Simulation summary

Bi2CuO4Br (C2/m, no. 12), non-spin-polarized
functional: r2SCAN+rVV10
volume: 16 Å3/atom

Ti2Fe3Si (P63/mmc, no. 194)
functional: DFT-r2SCAN
bulk elastic modulus: 162 GPa

LiUOsO6 (R3, no. 146)
functional: DFT-r2SCAN
formation energy per atom: -2.2 eV atom⁻¹

CeFeO3 (Pnma)
functional: DFT-PBE
calculated band-gap energy: 0.2 eV

Ag2WS4 (I-42m)
functional: HSEsol
formation energy per atom: -0.3 eV atom⁻¹

Sr2FeP2 (Ibam)
functional: DFT-r2SCAN
formation energy per atom: -1.0 eV atom⁻¹

Na2PtP (Cmcm, no. 63)
functional: DFT-r2SCAN
volume: 20 Å3/atom

Cs2AgBi (P63/mmc)
functional: HSEsol
volume: 42 Å3/atom

Th4AsP2 (I-42d)
functional: DFT-r2SCAN
calculated band-gap energy: 0.0 eV

SnF4 (I4/mmm)
functional: GW (G0W0 from r2SCAN)
calculated band-gap energy: 7.7 eV

Si2Te3 (P-31m, no. 162)
functional: r2SCAN+rVV10
formation energy per atom: -0.1 eV atom⁻¹
lab value: Si2Te3 (P-31c): formation enthalpy -18.6 kcal/mol (298 K)

TiO2-II
functional: G0W0 with the Bethe-Salpeter equation (from r2SCAN)
remark: estimated for the indirect exciton, with the direct one at 3.85 eV
calculated G0W0+BSE optical gap: 3.76 eV
lab value: TiO2 (Pbcn): optical gap 3.18 eV (nanostructure, roughly, taken as an indirect gap, at an unstated temperature, by EELS and diffuse reflectance, on a nanocrystalline powder)

LaBiOS2 (P4/nmm, no. 129)
functional: HSE06+D3
calculated Eg^dir: 1.18 eV
calculated SOC-corrected band gap: 0.61 eV
theoretical density: 6.51 g/cm³
decomposition energy ΔEd (compound minus competing phases): 9 meV/atom
lab value: band gap 1.0 eV (tetragonal layered, CeOBiS2 type, powder, diffuse reflectance), optical gap 1.0 eV (from a Tauc plot that assumes a direct transition, at an unstated temperature, by diffuse reflectance, on a powder)

RbGd2F7 (C2/m, no. 12)
functional: DFT-PBE
theoretical density: 6.00 g/cm³
decomposition energy ΔEd (compound minus competing phases): 81 meV/atom
cohesive energy Ec: 5.37 eV atom⁻¹

Zn3Be2O5 (Cmc21, no. 36)
functional: DFT-PBE
formation energy per atom: -1.9 eV atom⁻¹

Y3Mg2N4Cl (P3m1)
functional: DFT-r2SCAN
total magnetic moment per atom: 0.0 μB/atom

LiCdI3 (P-3m1, no. 164)
functional: DD-r2SCANH with spin-orbit coupling
calculated band-gap energy: 2.8 eV

Rb4Fe3F13 (P2/m, no. 10)
functional: r2SCAN+U
volume: 16 Å3/atom

K2CuP (Cmcm)
functional: DD-r2SCANH with spin-orbit coupling
Eg^dir − Eg (DD-r2SCANH): 0.11 eV

Bi2C40(CO3)3 (P321)
functional: r2SCAN+rVV10
bulk elastic modulus: 123 GPa

LiMn3Fe2S6 (C2, no. 5), transition: Curie
functional: PBE force theorem
Curie-Weiss temperature ΘCW from force-theorem exchange parameters: -1496 K

Li5Ti3O8 (F222, no. 22)
functional: DFT-r2SCAN
volume: 9 Å3/atom

FeO2 (C2, no. 5)
functional: r2SCAN+U
theoretical density: 4.20 g/cm³

Cs2Ba3GeCl4 (Immm)
functional: HSEsol
calculated Eg^dir: 0.45 eV
theoretical density: 3.95 g/cm³
decomposition energy ΔEd (compound minus competing phases): 29 meV/atom